BaHgSe2 (Pmc21) by r²SCAN, corrected for spin-orbit coupling -> formation energy -1.4 eV per atom
B2 YCu by LDA -> formation energy -0.2 eV per atom [lab value: formation enthalpy = -39 kJ/mol, or -0.2 eV/atom]
Ba6BiB3S12 (P21/c) by r²SCANh -> formation energy -1.7 eV per atom
NaCl-type RbI by PBE -> formation energy -1.5 eV per atom [lab value: formation enthalpy = -80.6 kcal/mol (single crystal, 298 K)]
CeIr2 (Fd-3m) by r²SCAN+D4 -> formation energy -0.8 eV per atom
Rb(H2SeO3)(HSeO3) (P212121) by PBE -> formation energy -1.0 eV per atom
rock-salt PrAs by HSE06 -> formation energy -1.7 eV per atom [lab value: formation enthalpy = -73.4 kcal/mol, or -1.59 eV/atom (NaCl structure)]
monoclinic PbCrO4 by PBE -> formation energy -1.7 eV per atom [lab value: formation enthalpy = -225.2 kcal/mol (single crystal, 298 K)]
B2 YRh by rVV10 -> formation energy -0.9 eV per atom [lab value: formation enthalpy = -152.2 kJ/mol (powder, direct synthesis calorimetry at 1473 K)]
K4Nb2S11 (Pca21) by PBEsol -> formation energy -0.9 eV per atom
rock-salt SrS (Fm-3m) by vdW-DF-cx -> formation energy -2.3 eV per atom [lab value: formation enthalpy = -472.4 kJ/mol (298 K)]
Ba2ZnSi2O7 (C2/c) by HSEsol -> formation energy -2.9 eV per atom
InBr3 (C2/m) by revPBE (remark: it relaxed far from the starting structure) -> formation energy -0.8 eV per atom [lab value: formation enthalpy = -97.2 kcal/mol (298 K)]
half-Heusler GdPdBi by r²SCANh -> formation energy -1.1 eV per atom
triclinic CuWO4 (P-1) by revPBE (remark: it relaxed far from the starting structure) -> formation energy -1.5 eV per atom [lab value: formation enthalpy = -1105 kJ/mol (298 K)]
Cu3SbSe4 (I-42m) by BLYP -> formation energy -0.2 eV per atom [lab value: formation enthalpy = -178.6 kJ/mol, or -0.2314 eV/atom (powder, 298 K, EMF)]